Simulation summary

According to rVV10, ThSe2Cl2 (C2/m, no. 12) (+1.5% (001) biaxial strain) has a lowest optical phonon at the zone centre (negative if imaginary) of 38.98 cm⁻¹.
At the rSCAN level, L12 TiNi3 shows a formation energy of -0.45 eV/atom. In experiments on TiNi3 (P63/mmc), the formation enthalpy is -169 kJ/mol (by direct synthesis calorimetry).
According to PBEsol, the calcium vanadium palladium oxide CaV2PdO8 (P-3, no. 147) (using the BaV2PdO8 cell parameters) (remark: without LO-TO splitting) has a highest zone-center phonon frequency of 924 cm-1.
At the r²SCAN level, Ga5P2As2Sb (Imm2, no. 44) (remark: without LO-TO splitting) shows a highest zone-center phonon frequency of 365 cm-1.